First-principles data

* Cs<sub>2</sub>InBr<sub>4</sub>Cl (I4mm, no. 107): DFT-r2SCAN volume 40.7 Å³/atom
* Cr<sub>4</sub>CoNiB<sub>4</sub> (Pmmm, no. 47), -1% (100) biaxial strain: DFT-r2SCAN volume 8.6 Å³/atom
* C<sub>6</sub>H<sub>10</sub>Te<sub>6</sub> (C2, no. 5), at p = 6 GPa: r2SCAN+D4 volume 13.0 Å³/atom
* Ti<sub>4</sub>Mn<sub>2</sub>Rh<sub>4</sub>Au<sub>2</sub>Al<sub>3</sub>Ga (Fmm2, no. 42), uniaxial strain ∥ [010]: -3%: DFT-PBEsol volume 13.9 Å³/atom
* Ge<sub>2</sub>Pb<sub>7</sub>C<sub>3</sub> (Cm, no. 8): DFT-r2SCAN volume 24.6 Å³/atom
* SrSnHf<sub>2</sub>O<sub>6</sub> (R3, no. 146): DFT-HSE06 volume 15.9 Å³/atom
* In<sub>4</sub>Sb<sub>3</sub>Se (Pmm2, no. 25): DFT-r2SCAN volume 27.8 Å³/atom
* Bi<sub>2</sub>FeAlO<sub>6</sub> (P4/mmm, no. 123): MACE-MPA-0 (machine-learned potential) volume 11.6 Å³/atom
* KSnAs (P6<sub>3</sub>mc, no. 186), -2% (10-10) biaxial strain: SCAN volume 30.6 Å³/atom; vs experimental value: unstrained KSnAs (P63mc): volume = 31.13 Å³/atom (diffraction)
* MgSnSSe (P6<sub>3</sub>mc, no. 186): rev-vdW-DF2 volume 26.8 Å³/atom
* Rb2TiBrCl5 (I4mm), +1.5% uniaxial strain along [110]: PET-OMat-S (machine-learned potential) volume 31.0 Å³/atom
* CaSn2Te3 (P-3m1), -1% biaxial strain in the (0001) plane: DFT-PBEsol volume 31.1 Å³/atom